DFT results

Mn4Al4Si3Ge [I4mm], NM calculation by PBEsol => DOS within ~0.4 eV of E_F 0.948 states/eV per atom, energy referenced to the solution from a ferromagnetic initial guess 143.3 meV per Mn atom
Y2Co3RuGe4 [P-4m2] by PBEsol => elastic tensor component C33 218.0 GPa, elastic tensor component C44 78.54 GPa, maximum local spin moment 0.354 μB, isotropic Poisson ratio (VRH) 0.298, aggregate compressional wave velocity V_P 5.350 km/s, isotropic aggregate V_S 2.870 km/s
Mn2Fe5Pd [Imm2] by PBEsol (remark: not the ground state) => magnetization M 0.43 Bohr magnetons per atom
hafnium silicate (HfSiO4) [Cmmm] by MACE-MPA-0 (machine-learned potential) => average volume per atom 10.2 Å^3/atom [measured: HfSiO4 (I41/amd): volume 10.73 Å³/atom (diffraction)]
Nb2Mo5 [R-3m] by LDA => DOS within ~0.2 eV of E_F 0.515 states/eV per atom
tantala (Ta2O5) [C2/m], -0.75% (010) biaxial strain by HSE06 => m_e* 0.70 mₑ
Pb3SnSe4 [C2/m], at p = 1 GPa by MS0 => average volume per atom 28.1 Å^3/atom
CsCl-type calcium telluride, at p = 0.5 GPa by r²SCAN => theoretical VBM–CBM gap 0.23 eV [measured: CaTe (Fm-3m) at ambient pressure: optical gap 4.1 eV]
ordered Hf0.5Ti1.5Ge [P-3m1] by SevenNet-l3i5 (machine-learned potential) (remark: without LO-TO splitting) => top zone-centre optical mode 283 cm-1
RbKPb2Bi2 [P3m1] by PET-MAD-S 1.6 (machine-learned potential) (remark: without LO-TO splitting) => top zone-centre optical mode 120 cm-1
C6H5ClN2 [P-1], at p = 6 GPa by r²SCAN+D3(BJ) => minimum optical phonon frequency ω_min at the Γ point (imaginary modes negative) 74.02 cm-1
Sr4Sc2C [I41/amd], at p = 4.5 GPa by r²SCAN => theoretical VBM–CBM gap 0.00 eV
Ta2Pt9Ni [P4/mmm] by EAM (force field) => elastic tensor component C44 58.87 GPa, isotropic Poisson ratio (VRH) 0.410, aggregate compressional wave velocity V_P 3.673 km/s, isotropic aggregate V_S 1.433 km/s, θ_D from elastic constants 195.3 K
BiH3 [Ama2] by vdW-DF3-opt2 => average volume per atom 18.1 Å^3/atom
Pb3SnSe2Te2 [P4mm] by MS0 (remark: doubtful: it includes the strain energy of another functional's geometry) => E_f -0.37 eV/atom
Mg3Sn3Se2Te4 [C2/m], +2% axial strain in the [001] direction by HSE06 => average volume per atom 28.1 Å^3/atom